DFT results

orthorhombic BiTi₃ in Cmcm, without spin polarization | r2SCAN | volume: 18.5 Å³ per atom
rhombohedral Zn₃RhMg₂ in R3̄m | r2SCAN+rVV10 | volume: 15.5 Å³ per atom
KCaAsTe3 in P21/c | r2SCAN+rVV10 | volume: 33.4 Å³ per atom
triclinic NiCu₇Sr₁₆O₂₈ in P1 | r2SCAN+U | volume: 13.9 Å³ per atom
cubic AgPF₆ in Fm3̄m | r2SCAN+rVV10 | volume: 16.5 Å³ per atom
hexagonal Bi₃Y₅ in P6₃/mcm | r2SCAN+rVV10 | volume: 28.8 Å³ per atom [observed: Bi3Y5 (Pnma): volume = 28.87 Å³/atom (diffraction)]
TiNiCu in P4/nmm | r2SCAN | volume: 12.7 Å³ per atom
PtTe2 in P-3m1 | rev-vdW-DF2 | volume: 25.1 Å³ per atom [observed: volume = 24.43 Å³/atom (diffraction)]
monoclinic Ta₉Zr₉C₁₄ in C2/m, without spin polarization | r2SCAN | volume: 13.4 Å³ per atom
LaRh3 in Pm-3m | r2SCAN | volume: 17.4 Å³ per atom [observed: LaRh3 (R-3m): volume = 18.06 Å³/atom (diffraction)]
tetragonal Al₂ZnW in I4/mmm | r2SCAN | volume: 14.6 Å³ per atom
Ba3Ir2O9 in R-3c | r2SCAN | volume: 14.6 Å³ per atom
cubic AlPt₇ in Fm3̄m | r2SCAN | volume: 15.1 Å³ per atom
orthorhombic Ta₂KS₄ in Imm2, without spin polarization | r2SCAN+rVV10 | volume: 22.2 Å³ per atom
trigonal VIn₂Te₄ in P3̄m1 | r2SCAN+rVV10 | volume: 33.1 Å³ per atom
Cu2Al2Te3Se in C2 | r2SCAN+rVV10 | volume: 25.5 Å³ per atom
WO2F2 in Pmc21 | HSE06+D3 | volume: 18.9 Å³ per atom
orthorhombic AlY in Cmcm | r2SCAN+rVV10 | volume: 24.6 Å³ per atom
trigonal AlGa₁₇Ca₁₈Se₁₈S₂₇ in P3m1 | vdW-DF-cx | volume: 23.9 Å³ per atom
cubic SrTe₂ in Pa3̄ | r2SCAN+rVV10 | volume: 40.4 Å³ per atom
Zr63Os in Im-3m | r2SCAN | volume: 23.1 Å³ per atom
Bi2WO6 in Aea2 | r2SCAN | volume: 13.9 Å³ per atom [observed: Bi2WO6 (Pca21): volume = 13.55 Å³/atom (diffraction)]
trigonal Ti₈ZnCa₇Te₈O₄₈ in P312 | r2SCANh | volume: 12.5 Å³ per atom
Ag2CdZn in P4/mmm | r2SCAN | volume: 17.1 Å³ per atom
trigonal Hg₃SiS₂F₆ in P3̄m1 | r2SCAN+rVV10 | volume: 17.0 Å³ per atom
tetragonal AlInLi₂Te₄ in I4̄ | r2SCAN+rVV10 | volume: 31.2 Å³ per atom
tetragonal Cu₈Si in I4/mmm | r2SCAN+rVV10 | volume: 11.4 Å³ per atom
orthorhombic Tb₂SiO₄Se in Pbcm | r2SCAN | volume: 14.2 Å³ per atom [observed: volume = 14.25 Å³/atom (153 K, diffraction)]
monoclinic Sn₂CuSb₃ in Cm | r2SCAN+rVV10 | volume: 27.5 Å³ per atom
monoclinic OsEr₄Br₄ in C2/c | r2SCAN | volume: 27.9 Å³ per atom
monoclinic InBiSe₂ in C2/m | r2SCAN+rVV10 | volume: 30.1 Å³ per atom
Heusler InPd₂Sc in Fm3̄m | r2SCAN | volume: 17.4 Å³ per atom